Calculated properties

* ReRu in P3m1: MACE-MPA-0 (machine-learned potential) volume 14.5 A^3/atom
* Cs2KInI6 in Fm-3m: r²SCAN volume 48.8 A^3/atom
* YLuAl2O6 in P-3m1: SevenNet-0+D3(BJ) (machine-learned potential) volume 11.5 A^3/atom
* GaB4N3P2 in R3m, +3% biaxial strain in the (0001) plane: PET-OMAD-S (machine-learned potential) volume 9.7 A^3/atom
* ordered Al0.75In0.25P in Amm2, Imm2-ordered: GGA-PBE volume 22.1 A^3/atom
* Al2B2N3As in Pmm2: PET-OMat-S (machine-learned potential) volume 10.1 A^3/atom
* TiS2 in P-3m1: DFT-LDA volume 17.3 A^3/atom [experiment: volume 18.96 Å³/atom (diffraction)]
* PX-phase PbTiO3, +1.5% equibiaxial strain in (001): GGA-PBE volume 15.6 A^3/atom [experiment: unstrained PbTiO3 (I4/m): volume 14.65 Å³/atom (293 K, diffraction)]
* SiSSe in P1: GGA-PBEsol volume 23.6 A^3/atom
* HfSiS in P4/nmm: PBE+D3(BJ) volume 16.2 A^3/atom [experiment: volume 16.52 Å³/atom (diffraction)]
* beta′-AgZn in Pm-3m: GGA-PBE volume 16.1 A^3/atom [experiment: volume 15.72 Å³/atom (diffraction)]
* SbNbP2Cl2 in P-6m2: PBE+D3(BJ) volume 19.9 A^3/atom
* GeO2 in P41212: DFT-LDA volume 13.7 A^3/atom [experiment: GeO2 (P42/mnm): volume 9.23 Å³/atom (diffraction)]
* TiWO5 in I4mm, at 5 GPa: PET-OMat-S (machine-learned potential) volume 17.3 A^3/atom
* Hf2RuNiSi2 in R-3m, at 3 GPa: DFT-LDA volume 16.3 A^3/atom
* Sn2C5Si in R3m: r²SCAN volume 12.4 A^3/atom
* LiCrTiO4 in Imma, +0.8% equibiaxial strain in (010): GGA-PBEsol volume 10.1 A^3/atom
* AuSi2N3 in Cmc21: r²SCAN volume 11.1 A^3/atom
* MgCo3O4 in Cm: SevenNet-0 (machine-learned potential) volume 12.3 A^3/atom
* Sc2InBi3 in P-6m2: GGA-PBE volume 29.7 A^3/atom
* 2H-MoTe2 in P63/mmc, +1% uniaxial strain along [11-20]: DFT-LDA volume 24.5 A^3/atom [experiment: unstrained MoTe2 (P63/mmc): volume 24.96 Å³/atom (diffraction)]
* Ni in Fm-3m: GGA-PBE volume 10.9 A^3/atom [experiment: volume 10.94 Å³/atom (diffraction)]
* Pt3Mg3SnSb in Pmm2: SevenNet-l3i5 (machine-learned potential) (remark: doubtful: it relaxed to a cell whose proportions differ from the given one's by over 8%) volume 18.2 A^3/atom
* EuNi9Ge4 in I4/mcm: PBE+U volume 13.4 A^3/atom